Simulation summary

crystal	symmetry	system	method	remark	result	measured
HfNbAl6	Cmmm	-	PET-OMAD-S (machine-learned potential)	-	transverse sound velocity vt of the polycrystalline aggregate 3.950 km s⁻¹; Debye temperature derived from elastic moduli 511.8 K	-
CuRh	P4/mmm	-	DFT-PBE	-	transverse sound velocity vt of the polycrystalline aggregate 2.284 km s⁻¹; Debye temperature derived from elastic moduli 323.3 K	-
AlGa2N3	I-4m2	-1% biaxial strain in the (001) plane	DFT-PBEsol	-	transverse sound velocity vt of the polycrystalline aggregate 4.558 km s⁻¹; Debye temperature derived from elastic moduli 679.6 K	-
Ba4SeTe3	Pm-3m	-	PET-OMAD-S (machine-learned potential)	-	transverse sound velocity vt of the polycrystalline aggregate 1.797 km s⁻¹; Debye temperature derived from elastic moduli 173.7 K	-
TaPd2	Immm	-	DFT-PBEsol	-	transverse sound velocity vt of the polycrystalline aggregate 2.466 km s⁻¹; Debye temperature derived from elastic moduli 332.0 K	-
TaW2	I4/mmm	-	DFT-PBEsol	-	transverse sound velocity vt of the polycrystalline aggregate 2.626 km s⁻¹; Debye temperature derived from elastic moduli 344.9 K	-
MgO2Zn	Cm	-	PET-OMAD-S (machine-learned potential)	-	transverse sound velocity vt of the polycrystalline aggregate 3.103 km s⁻¹; Debye temperature derived from elastic moduli 455.8 K	-
AlBGa2N4	P-42m	+0.75% biaxial strain in the (001) plane	DFT-PBEsol	-	transverse sound velocity vt of the polycrystalline aggregate 5.263 km s⁻¹; Debye temperature derived from elastic moduli 815.7 K	-
cristobalite-type boron arsenate	-	+0.5% biaxial strain in the (001) plane	DFT-PBEsol	-	transverse sound velocity vt of the polycrystalline aggregate 3.392 km s⁻¹; Debye temperature derived from elastic moduli 490.6 K	-
AlCaHSi	P3m1	-2% biaxial strain in the (0001) plane	DFT-PBEsol	-	transverse sound velocity vt of the polycrystalline aggregate 4.215 km s⁻¹; Debye temperature derived from elastic moduli 547.0 K	-
B6Ti2Zr	R-3m	-	PET-OMAD-S (machine-learned potential)	-	transverse sound velocity vt of the polycrystalline aggregate 6.578 km s⁻¹; Debye temperature derived from elastic moduli 1031 K	-
Na2Rb	P-3m1	-	DFT-PBEsol	-	transverse sound velocity vt of the polycrystalline aggregate 0.972 km s⁻¹; Debye temperature derived from elastic moduli 87.96 K	-
Ca2TeSe	P4/mmm	-	PET-OMAD-S (machine-learned potential)	-	transverse sound velocity vt of the polycrystalline aggregate 2.591 km s⁻¹; Debye temperature derived from elastic moduli 280.8 K	-
Br4CsK3	Pm-3m	-	DFT-PBEsol	-	transverse sound velocity vt of the polycrystalline aggregate 1.524 km s⁻¹; Debye temperature derived from elastic moduli 149.3 K	-
nickel monoaluminide (NiAl)	R-3m	-	DFT-PBEsol	-	transverse sound velocity vt of the polycrystalline aggregate 3.617 km s⁻¹; Debye temperature derived from elastic moduli 529.5 K	-
tetragonal platinous sulfide	-	+0.5% uniaxial strain along [001]	DFT-PBEsol	-	transverse sound velocity vt of the polycrystalline aggregate 1.821 km s⁻¹; Debye temperature derived from elastic moduli 232.9 K	-
AlN2V	P-4m2	-	DFT-PBEsol	-	transverse sound velocity vt of the polycrystalline aggregate 3.877 km s⁻¹; Debye temperature derived from elastic moduli 586.6 K	-
dimagnesium silicide (Mg2Si)	Fm-3m	-1.5% uniaxial strain along [110]	DFT-PBEsol	-	transverse sound velocity vt of the polycrystalline aggregate 4.704 km s⁻¹; Debye temperature derived from elastic moduli 561.5 K	unstrained Mg2Si (Fm-3m): Debye temperature = 578 K (from elastic constants, from measured elastic constants)
MoPt2-type Pt2W	-	-	DFT-PBEsol	-	transverse sound velocity vt of the polycrystalline aggregate 2.730 km s⁻¹; Debye temperature derived from elastic moduli 367.9 K	-
SeSr2Te	P4/mmm	-	DFT-PBE	-	transverse sound velocity vt of the polycrystalline aggregate 2.249 km s⁻¹; Debye temperature derived from elastic moduli 227.4 K	-
Rb6SeTe2	Immm	-	PET-OMAD-S (machine-learned potential)	-	transverse sound velocity vt of the polycrystalline aggregate 1.401 km s⁻¹; Debye temperature derived from elastic moduli 128.9 K	-
barium fluosilicate (BaSiF6)	R-3m	-	DFT-PBEsol	doubtful: two programs disagree under PBEsol	transverse sound velocity vt of the polycrystalline aggregate 2.481 km s⁻¹	-
NbW3	Fm-3m	-	PET-OMAD-S (machine-learned potential)	-	transverse sound velocity vt of the polycrystalline aggregate 2.432 km s⁻¹; Debye temperature derived from elastic moduli 321.6 K	-
C4Nb3Zr	Pm-3m	-	PET-OMAD-S (machine-learned potential)	-	transverse sound velocity vt of the polycrystalline aggregate 4.444 km s⁻¹; Debye temperature derived from elastic moduli 653.4 K	-
K4ZnAsP	R3m	-	PET-OMAD-S (machine-learned potential)	-	transverse sound velocity vt of the polycrystalline aggregate 1.800 km s⁻¹; Debye temperature derived from elastic moduli 184.3 K	-
BeS2Zn	P3m1	-3% biaxial strain in the (0001) plane	DFT-PBEsol	-	transverse sound velocity vt of the polycrystalline aggregate 3.600 km s⁻¹; Debye temperature derived from elastic moduli 476.0 K	-
β-cristobalite SiO2	I-42d	+1.5% biaxial strain in the (001) plane	DFT-PBEsol	-	transverse sound velocity vt of the polycrystalline aggregate 3.644 km s⁻¹; Debye temperature derived from elastic moduli 473.2 K	unstrained SiO2 (alpha-quartz, P3121): Debye temperature = 572 K (single crystal, 298 K, from elastic constants); unstrained SiO2 (amorphous): transverse speed of sound = 3.7 km/s
B2PSb	R3m	+2% biaxial strain in the (0001) plane	DFT-PBEsol	-	transverse sound velocity vt of the polycrystalline aggregate 4.647 km s⁻¹; Debye temperature derived from elastic moduli 614.1 K	-
Br4NaRb3	Pm-3m	-	DFT-PBEsol	-	transverse sound velocity vt of the polycrystalline aggregate 1.505 km s⁻¹; Debye temperature derived from elastic moduli 149.4 K	-
MoSi4W	Cmmm	-	DFT-PBEsol	-	transverse sound velocity vt of the polycrystalline aggregate 4.899 km s⁻¹; Debye temperature derived from elastic moduli 676.9 K	-
B8Hf3Ta	P6/mmm	-	DFT-PBEsol	-	transverse sound velocity vt of the polycrystalline aggregate 4.575 km s⁻¹; Debye temperature derived from elastic moduli 706.4 K	-
Mg8Pb3Si	Pm-3m	-	DFT-PBEsol	-	transverse sound velocity vt of the polycrystalline aggregate 2.363 km s⁻¹; Debye temperature derived from elastic moduli 267.0 K	-